First-principles data

r2SCAN gives rhombohedral CsGeCl3 (space group R3m) an atomisation energy per atom of 3.23 eV per atom. Experimentally, Ni12Yb2P7 (P-6) has a = 9.051, c = 3.658 Å (diffraction). RPBE predicts that hexagonal Ni12Yb2P7 (space group #174) has a length of lattice vector a of 9.137 angstrom and a lattice constant c of 3.694 angstrom. As measured, CrPbO4 (P21/c) has b = 7.41, c = 6.779 Å (monazite-type monoclinic, 300 K, P21/n setting, powder XRD, on the paper's own axes). rev-vdW-DF2 predicts that monoclinic CrPbO4 has a length of lattice vector a of 6.825 angstrom, a cell length b of 7.463 angstrom, a lattice constant c of 8.751 angstrom and a lattice parameter β of 127.22 deg. revPBE gives CuAl2-type NiZr2 a net magnetic moment μ of 0.0 μ_B/atom. Experiment gives Al3Ni2Ce (P6/mmm) a = 5.28, c = 4.04 Å (CaCu5 type superstructure). rVV10 predicts that hexagonal Al3Ni2Ce (space group #191) has a length of lattice vector a of 5.302 angstrom and a lattice constant c of 4.059 angstrom. B3LYP gives mullite-type PbAlO4B an isotropic shear modulus of 47.6 GPa, an aggregate Young's modulus of 118 GPa, a Poisson coefficient ν in the isotropic approximation of 0.242, a C11 of 76.4 GPa, a C12 of 32.7 GPa and a C13 of 71.9 GPa. HISS predicts that 1T-FeI2 (using the Hubbard-U-corrected r2SCAN-rVV10 structure) has a calculated Eg^dir of 3.61 eV. As measured, BiAgP2Se6 (R-3) has a = 6.652, c = 39.615 Å (single crystal, 298 K, single-crystal X-ray diffraction). revTPSS gives rhombohedral BiAgP2Se6 (space group #148) a length of lattice vector a of 6.659 angstrom and a lattice constant c of 42.700 angstrom. r2SCAN+D3 predicts that scheelite-type BaMoO4 (space group I41/a) has a highest Γ-point phonon frequency including LO-TO splitting of 916 cm-1. In the lab, Fe5Y3O12 (Ia-3d) shows a band gap of 3.0 eV. PBE+U predicts that cubic Fe5Y3O12 (space group #230) has a calculated band gap of 1.7 eV. r2SCAN+D3 gives Nd2Ti2O7 (space group P21) (remark: of the electrons alone, at long wavelengths) a refractive index n of 2.26 and a Δn of 0.0997. Experiment gives CoBr2 (P-3m1) a = 3.728 Å (CdI2 type). LAK predicts that CdI2-type CoBr2 has a length of lattice vector a of 3.815 angstrom and a lattice constant c of 6.200 angstrom. In the lab, TiYO3 (Pnma) shows a bulk modulus of 163 GPa (orthorhombic perovskite (GdFeO3 type), 295 K, synchrotron powder XRD in diamond-anvil cell). r2SCANh predicts that perovskite TiYO3 (space group #62) has a compression modulus of 196 GPa. When KCl (Fm-3m) is measured, the shear modulus is 9.3 GPa, the Young's modulus is 24 GPa (single crystal, 298 K, forged), the Poisson's ratio is 0.277 (isotropic average of measured elastic constants), the C11 is 40.78 GPa (NaCl structure, single crystal, 298 K, adiabatic, ultrasonic) and the C12 is 7.11 GPa (cubic, single crystal, 298 K). revTPSS predicts that sylvite (KCl) has an isotropic shear modulus of 9.12 GPa, an aggregate Young's modulus of 22.9 GPa, a Poisson coefficient ν in the isotropic approximation of 0.259, a C11 of 36.1 GPa, a C12 of 5.7 GPa and a C13 of 5.7 GPa. optB88-vdW gives cubic CeS (space group #225) a C33 of 226 GPa, a C44 of 29.1 GPa and a C66 of 29.1 GPa. In experiments on Bi2O2Se (I4/mmm), the volume is 18.49 Å³/atom (diffraction). revTPSS predicts that tetragonal Bi2O2Se (space group #139) has a volume of 18 Å³/atom. RPBE gives hauerite (MnS2) an isotropic shear modulus of 31.8 GPa, an aggregate Young's modulus of 78.5 GPa, a Poisson coefficient ν in the isotropic approximation of 0.233, a C11 of 90.1 GPa, a C12 of 28.5 GPa and a C13 of 28.5 GPa. Measurements on ZnBi2B2O7 (Pba2) find a volume of 12.13 Å³/atom (293 K, diffraction). revTPSS predicts that orthorhombic ZnBi2B2O7 (space group #32) has a volume of 12 Å³/atom. Experiment gives VNdO4 (I41/amd) a band gap of 3.72 eV (zircon, single crystal, optical absorption). CAM-B3LYP gives tetragonal VNdO4 (r2SCAN-optimized structure) (remark: 4f levels left out) a calculated Eg^dir of 7.66 eV. Measurements on V2FeO4 (Fd-3m) find a volume of 10.79 Å³/atom (diffraction). r2SCAN+U gives cubic V2FeO4 (space group #227) a volume of 11 Å³/atom. As measured, RhLaO3 (Pnma) has a = 3.94 Å (perovskite, only a listed, on the paper's own axes). revTPSS predicts that orthorhombic RhLaO3 (space group #62) has a length of lattice vector a of 5.813 angstrom, a cell length b of 7.898 angstrom and a lattice constant c of 5.445 angstrom. As measured, GaTiNi2 (Fm-3m) has a = 5.88 Å (diffraction). rev-vdW-DF2 predicts that Heusler GaTiNi2 (space group #225) has a length of lattice vector a of 5.857 angstrom. r2SCAN, corrected for spin-orbit coupling predicts that CsCl-type OsTi has an E_form of -0.8 eV per atom. In experiments on ZnNa2Ge2Se6 (tetragonal), the band gap is 2.36 eV. mBJ predicts that tetragonal ZnNa2Ge2Se6 (space group #140) (geometry optimized at the r²SCAN+rVV10 level) has a calculated band gap of 2.1 eV. rVV10 gives 1T-ZrSe2 (remark: without LO-TO splitting) a highest-frequency Γ mode without LO–TO splitting of 234 cm-1. As measured, SnCsI3 (Pnma) has a volume of 43.59 Å³/atom (300 K, diffraction). r2SCAN+D3 predicts that orthorhombic SnCsI3 (space group #62) (remark: it relaxed far from the starting structure) has a volume of 46 Å³/atom. revPBE predicts that hcp Zn (space group P63/mmc) (remark: the same as without the splitting, since it has no polar mode) has a highest Γ-point phonon frequency including LO-TO splitting of 132 cm-1. PBEsol gives monoclinic NaB3O5 (space group #14) a length of lattice vector a of 9.019 angstrom, a cell length b of 11.082 angstrom, a lattice constant c of 12.122 angstrom and a lattice parameter β of 90.56 deg. r2SCAN gives Ta2AlC MAX phase (space group P63/mmc) a volume of 14 Å³/atom. In the lab, KV2O13I3 (Ima2) shows a = 14.136, b = 10.201, c = 8.064 Å (293 K, diffraction, on the paper's own axes). r2SCAN predicts that orthorhombic KV2O13I3 (space group #46) has a length of lattice vector a of 13.795 angstrom, a cell length b of 10.260 angstrom and a lattice constant c of 8.103 angstrom. Measurements on BaGa4Se7 (Pc) find a volume of 26.01 Å³/atom (93 K, diffraction). r2SCAN-L gives BaGa4Se7 (space group Pc) a volume of 27 Å³/atom. Experimentally, MoMnO4 (C2/m) has a = 10.469, b = 9.516, c = 7.143 Å (single crystal, single-crystal X-ray diffraction, on the paper's own axes). revPBE+D3 gives α-MoMnO4 (space group #12) (remark: D3 may have made this false) a length of lattice vector a of 10.464 angstrom, a cell length b of 9.457 angstrom, a lattice constant c of 7.132 angstrom and a lattice parameter β of 106.82 deg.